Computed values

When a (211) slab of cubic CoZn3 (space group Pm-3m, cubic) is calculated with r2SCAN+rVV10, the vacuum work function is 4.46 eV.

We ran DFT (r2SCAN) on rhombohedral LiCeZn7Co15S32 (space group R3m, rhombohedral) and found that its net spin moment is 0.00 μ_B/atom.

When monoclinic NiAsP (space group Cc, monoclinic) is calculated with hybrid DFT (HSE06), the calculated electronic band gap is 1.19 eV.

When CoPd2 (space group P4/nmm) is calculated with DFT (r2SCAN), the net spin moment is 0.84 μ_B/atom.

When Cu2CdSiTeSe3 (space group Cm) is calculated with DFT (r2SCAN), the bulk modulus B0 is 63 GPa.

When K2CuV2O8 (space group P21) is calculated with r2SCAN+U, the formation energy from the elements is -1.88 eV per atom.

When monoclinic Ru2GaAs (space group P21, monoclinic) is calculated with DFT (r2SCAN), the shear modulus G is 82 GPa and the Young modulus is 213 GPa.

We ran r2SCAN+rVV10 on cubic PbMg6Se8 (space group Fm-3m, cubic) and found that its formation energy from the elements is -1.19 eV per atom.

When a (001) slab of tetragonal RhIrCu2 (space group P4/nmm, tetragonal) is calculated with DFT (r2SCAN), the surface energy per unit area is 1.80 J/m2.

We ran hybrid DFT (HSE06) on orthorhombic Mg2InSbN4 (space group Pmn21, orthorhombic) and found that its calculated minimum direct energy gap is 2.24 eV.

We ran RPBE on a (001) slab of orthorhombic YbRhGaGe (space group Pnma, orthorhombic) and found that its RPBE-calculated hydrogen adsorption energy ΔE_H* is -0.08 eV.

When trigonal Ba24Ir(BO3)8P7 (space group P3m1, trigonal) is calculated with hybrid DFT (HSE06), the calculated electronic band gap is 1.86 eV.

When monoclinic SrB2Se4 (space group P21/c, monoclinic) is calculated with DFT (r2SCAN), the net spin moment is 0.00 μ_B/atom.

We ran DFT (r2SCAN) on GeS (space group P21/m) and found that its high-frequency dielectric constant ε∞ (r2SCAN) is 11.90. In experiments on GeS (Pnma), the electronic permittivity is 14.8 (along c).

We ran DFT (r2SCAN) on orthorhombic BiAlO3 (space group Pmc21, orthorhombic) and found that its formation energy from the elements is -2.26 eV per atom.

When trigonal yttrium oxide carbodiimide (space group P-3m1, trigonal) is calculated with DD-r2SCANH with spin-orbit coupling, the DD-r²SCANH direct–fundamental gap difference Eg,dir − Eg is 0.00 eV.

When Tl2Sc3Zr2N4 (space group P-3m1) is calculated with DFT (r2SCAN), the V/N is 14.8 Å³ per atom.

When rhombohedral TiNi4Al3 (space group R-3m, rhombohedral) is calculated with DFT (r2SCAN), the V/N is 12.1 Å³ per atom.

When tetragonal Na5TaWSe8 (space group P-4, tetragonal) is calculated with r2SCAN+rVV10, the net spin moment is 0.00 μ_B/atom.

When monoclinic CuScS2 (space group C2/m, monoclinic) is calculated with DFT (r2SCAN), the net spin moment is 0.00 μ_B/atom.

When tetragonal Sr19O18(O2)2 (space group P4/mmm, tetragonal) is calculated with DFT (r2SCAN), the formation energy from the elements is -2.73 eV per atom.

We ran DFT (r2SCAN) on orthorhombic Cr3Si5B (space group Cmcm, orthorhombic) and found that its V/N is 11.0 Å³ per atom.

When rhombohedral barium metaborate (space group R-3, rhombohedral) is calculated with r2SCAN+rVV10, the bulk modulus B0 is 48 GPa. Experiment gives BaB2O4 (β, R3) a bulk modulus of 60.6 GPa.

When the (311) surface of SrErPt4 (space group F-43m) is calculated with DFT (r2SCAN), the surface energy per unit area is 1.34 J/m2.